PBE gives a (110) film of Ga2RuLi (approximately 11 Å thick, with Si on the outermost Ga sites) a mean distance to the closest neighbouring atom of 2.533 Å, a thickness d from the bottommost to the topmost atom of 9.146 Å and a distance from a substituent to the closest unsubstituted atom of the slab of 2.434 Å.

PBE gives SnGe3F8 (C2) a density of 3.571 g/cm^3, a mean distance to the closest neighbouring atom of 1.941 Å, a unit-cell parameter a of 7.486 Å, a cell length b of 7.320 Å, a c-axis lattice parameter of 8.294 Å and a β (conventional cell) of 90.93 degrees.

Measurements on bulk PbWO4 (I41/a) find a band gap of 4.7 eV (thermoluminescence and photocurrent). PBE0@PBE gives scheelite-type lead tungstate(0 0 1) surface (slab thickness = 8.9 Å) a calculated E_gap of 4.98 eV.

PBE+D3 predicts that Se_{Sb} (4-fold site) in B2AlAsSb2 (P3m1) (site fraction 1/8) (remark: doubtful: it includes the strain energy of another functional's geometry) has a substitution energy of 0.94 eV.

AM05 gives Rb2PtCl3Br3 (R3m) (remark: doubtful: it includes the strain energy of another functional's geometry) a formation energy from the elements of -1.13 eV atom⁻¹.

PBE gives ordered Mo0.75W0.25Si2(0 1 0) surface (Immm) (slab thickness = 3.9 Å) a surface formation energy of 2.29 J/m².

PBE gives neutral V_{Si} (next to 3 Ge and 1 Si) in ordered Si0.5Ge0.5 (Pmc21) (24-atom supercell) an average outward movement of the atoms coordinating the defect site of -0.329 Å and a largest displacement magnitude among host-lattice atoms of 0.462 Å.

Experiment gives bulk AgBiS2 (alloy, Fm-3m) a band gap of 0.79 eV (photothermal deflection spectroscopy). PBEsol predicts that the (11-20) surface of silver bismuth sulfide (AgBiS2) (R-3m) (slab thickness = 4.0 Å) has a calculated E_gap of 1.29 eV.

rSCAN gives neutral V_{Ti} (site 1 of 2) in ordered Hf0.25Ti0.75O2 (Immm) (supercell size: 36 atoms, reference: pure elements) (remark: doubtful: it includes the strain energy of another functional's geometry) a formation energy E_f of 16.62 eV.

SevenNet-0 (machine-learned potential) predicts that ordered PbS0.5Se0.5(11-20) surface (R-3m) (slab thickness = 8.6 Å) has a surface formation energy of 0.22 J/m².

optB86b-vdW predicts that CoMoSi (F-43m) (remark: doubtful) has a DOS within ~0.4 eV of E_F of 1.067 states/eV per atom and a spin polarization P close to the Fermi level of 22.85 %.

r²SCAN gives Rh2WTi(1 1 0) surface (P4/mmm) (slab thickness = 9.8 Å) a DOS within ~0.2 eV of E_F of 0.979 states/eV per atom.